Calculated properties

rigid-ion Morse (force field) gives the strontium zirconium titanium oxide Sr2ZrTiO6 (space group I4/m) a V/N of 13.1 Å³/atom. MACE-MPA-0 (machine-learned potential) gives hexagonal NiSe a V/N of 15.6 Å³/atom. Experimentally, it has a volume of 15.51 Å³/atom (diffraction). PBE predicts that Zr2Au3In3 intermetallic (space group P-4m2) has a V/N of 20.5 Å³/atom. MACE-MPA-0 (machine-learned potential) predicts that MoHfCN (space group P3m1) has a V/N of 11.3 Å³/atom. MEAM (force field) gives MnFe (space group P4/mmm) a V/N of 12.1 Å³/atom. PET-OMat-S (machine-learned potential) gives FePt2Ni intermetallic (space group R3m) a V/N of 13.8 Å³/atom. MACE-MPA-0 (machine-learned potential) predicts that the magnesium rhenium nitride MgReN2 (space group P6_3/mmc) has a V/N of 9.8 Å³/atom. SevenNet-l3i5 (machine-learned potential) gives the strontium hafnium tin oxide Sr2HfSnO6 (space group I4/m) a V/N of 13.8 Å³/atom.